GaIn$_3$N$_4$ (space group P6$_3$mc) was studied in hybrid DFT (HSE06), where its theoretical min. direct gap equals 1.10 eV and its theoretical band gap with SOC equals 1.10 eV.

Within hybrid DFT (HSE06), ullmannite-type IrSbSe (space group P2$_1$3) is found to have a theoretical min. direct gap of 2.06 eV.

Within HSE06+D3, Zn5SeS4 (space group I-4m2) is found to have a theoretical min. direct gap of 3.14 eV, a theoretical band gap with SOC of 3.06 eV, a density of 4.48 g/cm³ and a ΔE vs. competing phases of 5 meV/atom.

Within hybrid DFT (HSE06), ScTlS$_2$ (space group P6$_3$/mmc) is found to have a theoretical min. direct gap of 2.68 eV and a theoretical band gap with SOC of 1.27 eV. When it is measured, the band gap is 1.51 eV (optical).

Within hybrid DFT (HSE06), BeCu$_2$GeTe$_4$ (space group I$\bar{4}$2m) is found to have a theoretical min. direct gap of 0.35 eV.

Within hybrid DFT (HSE06), Sr$_4$LiB$_3$N$_6$ (space group Im$\bar{3}$m) is found to have a theoretical min. direct gap of 4.16 eV.

Within hybrid DFT (HSE06), MoSc$_2$O$_6$ (space group P4$_2$/mnm) is found to have a theoretical min. direct gap of 3.10 eV and a theoretical band gap with SOC of 3.08 eV.

ZnSr$_2$S$_3$ (space group Pnma) was studied in hybrid DFT (HSE06), where its theoretical min. direct gap equals 3.37 eV.